1. Sr₂ZrNbO₆ (space group P4/mmm), at 1.5 gigapascals: SevenNet-l3i5 (machine-learned potential) cell volume per atom 14.1 A^3/atom
2. Pb₃Sn₂ZnS₆ (space group P4mm): LDA hole eff. mass (directional harmonic avg.) 0.149 m_e
3. AlB₂N₃ (space group C2/m), at 1 gigapascals: r²SCAN+rVV10 cell volume per atom 10.0 A^3/atom
4. WMo₆C₇ (space group P-6m2): r²SCAN cell volume per atom 10.4 A^3/atom
5. ScBi₂FeO₆ (space group R3), ε_biax = +1% in the (0001) plane, all other strains zero: GGA-PBE avg. NN distance r_NN 2.073 Å, shortest center-to-vertex distance in the Fe coordination polyhedron 1.985 Å, distance from iron to the furthest atom in its first coordination sphere 2.223 Å
6. CSi₃O₈ (space group P3m1): r²SCAN ρ 2.064 g/cc, avg. NN distance r_NN 1.497 Å, cell parameter a 5.028 Å, unit-cell edge length c 8.240 Å, average distance from the C site to its 4 nearest neighbors 1.391 Å
7. Zn₃CdS₃Se (space group Amm2): LDA K_0 75 GPa
8. HfTi₃O₈ (space group Cmmm), biaxially strained by +0.75% in the (010) plane: GFN1-xTB (tight binding) hole eff. mass (directional harmonic avg.) 0.789 m_e, strain energy 1.201 meV atom⁻¹, average in-plane stress (σ_xx + σ_yy)/2 (tensile > 0) 2.642 GPa
9. Zn₃BiPAs₂ (space group P-6m2): PET-MAD-S 1.6 (machine-learned potential) cell volume per atom 26.4 A^3/atom
10. 4H-ZnS, initially P63mc, polymorph 1: GGA-PBEsol cell volume per atom 19.2 A^3/atom [measured: volume 19.81 Å³/atom (4-layer polytype, diffraction)]
11. CdSnO₂ (space group I4mm), constrained to the MgSnO₂ lattice: PBEsol+D3(BJ) theoretical smallest valence-to-conduction band gap at the same k-point 0.967 eV
12. rock salt InN (space group Fm-3m): GGA-PBE ΔE_f 0.12 eV per atom [measured: InN (P63mc): formation enthalpy -4.2 kcal/mol, or -0.0911 eV/atom (298 K)]
13. MoSO₆ (space group Pmn2₁), at 1 gigapascals: r²SCAN+rVV10 theoretical band gap E_g 0.00 eV
14. B2 IrGa: SevenNet-0 (machine-learned potential) G_Hill 18.63 GPa, E_Hill 54.25 GPa, stiffness matrix element C11 225.8 GPa, stiffness matrix element C12 195.4 GPa, stiffness matrix element C44 21.37 GPa, polycrystalline Poisson's ratio ν (Hill average) 0.456
15. CrW₂CN₂ (space group Imm2): GGA-PBEsol (remark: not the ground state) cell volume per atom 9.7 A^3/atom
16. GaAlNAs (space group P3m1), under uniaxial strain of +0.75% in the [0001] direction: GGA-PBE mean strain normal to the load axis -0.179 %